Simulation summary

DFT (PBEsol) run on Lu1 O4 Ta1 (No. 65) finished: enthalpy of formation = -3.21 eV atom⁻¹
DFT (r2SCAN) run on Ir1 O6 Pb2 Sr1 (No. 225) (remark: doubtful: it includes the strain energy of another functional's geometry) finished: enthalpy of formation = -1.33 eV atom⁻¹
rev-vdW-DF2 run on Ti2SeTe3 (P3m1) finished: total density of states (TDOS) at E_F = 0.287 states/eV per atom, polycrystalline shear modulus in the Voigt-Reuss-Hill approximation = 13.29 GPa, E_Hill = 35.18 GPa, elastic constant C11 = 82.77 GPa, elastic constant C12 = 30.56 GPa, elastic constant C13 = 17.21 GPa
DFT (PBE) run on Al1 O2 Tl1 (No. 227) finished: volume = 16.5 Å³/atom; vs expt.: Al1 O2 Tl1 (R-3m): volume 14.90 Å³/atom (diffraction)